Computed values

| Compound | Symmetry | Case | experiment | Method | Remark | Result |
|---|---|---|---|---|---|---|
| CaAl2S4 | I422 | -1.6% uniaxial strain along [100] | - | DFT (PBEsol) | - | lattice constant c 5.866 Å; density 2.507 g/cm³; mean distance to the nearest neighbour 2.363 Å; shortest distance from Ca to its first shell of neighbours 2.973 Å; longest distance from Ca to its first shell of neighbours 3.041 Å; mean transverse strain 0.465 % |
| tetragonal Sc4Rh3Cu | P4/mmm | - | - | DFT (r2SCAN) | - | lattice constant a 3.203 Å; lattice constant c 13.07 Å; density 6.834 g/cm³; mean distance to the nearest neighbour 2.789 Å |
| orthorhombic W3MoSi8 | Cmmm | - | - | DFT (r2SCAN) | - | volume 13.4 Å³/atom |
| LiO2 | Fm-3m | - | volume 8.59 Å³/atom (diffraction) | DFT (LDA) | - | volume 7.5 Å³/atom |
| monoclinic SnPbSSe | Pm | - | - | hybrid DFT (HSE06) | - | calculated band gap 1.20 eV |
| Pd3Si | Pm-3m | - | - | rev-vdW-DF2 | - | volume 14.3 Å³/atom |
| CrNi3Te4 | R3m | spins parallel | - | AM05 | - | net moment 0.15 μB/atom |
| chalcopyrite-type zinc tin antimonide | - | uniaxial [100] strain of +3%, laterally clamped | - | DFT (LDA) | - | energy relative to the unstrained cell 6.077 meV/atom; uniaxial stress, positive in tension 2.129 GPa |
| trigonal InGa2N2Sb | P3m1 | - | - | rev-vdW-DF2 | - | density of states within about 0.2 eV of the Fermi level 0.197 states/eV per atom; elastic constant C11 120.7 GPa; elastic constant C12 67.56 GPa; elastic constant C13 13.84 GPa; elastic constant C33 39.12 GPa; elastic constant C44 -2.75 GPa |
| α′-Ag3In | - | - | volume 17.79 Å³/atom (diffraction) | DFT (PBEsol) | - | volume 17.7 Å³/atom |
| Ba3La6CoNi2 | P-31m | - | - | DFT (PBEsol) | without LO-TO splitting | top optical phonon 154 cm-1 |
| monoclinic NiAu5 | C2/m | - | - | PET-OMat-S (machine-learned potential) | - | lowest optical phonon at the zone centre (negative if imaginary) 43.34 cm⁻¹ |
| cubic ScAlBr6 | Fm-3m | lattice fixed to that of ScGaBr6 | - | DFT (PBEsol) | - | mean electron mass 0.49 m_e |
| monoclinic PbTiAs2O8 | C2/m | (010) in-plane biaxial strain of +3% | - | DFT (r2SCAN) | doubtful | hole mass (harmonic mean over directions) 2.262 m_e |
| ZrPt3Ge2Si2 | Pm | - | - | hybrid DFT (HSE06) | - | volume 16.6 Å³/atom |
| hexagonal TmCuGe | P63mc | - | - | HISS | - | density of states within about 0.2 eV of the Fermi level 0.129 states/eV per atom; spin polarisation near the Fermi level 18.61 %; largest spin moment on one atom 2.009 μB |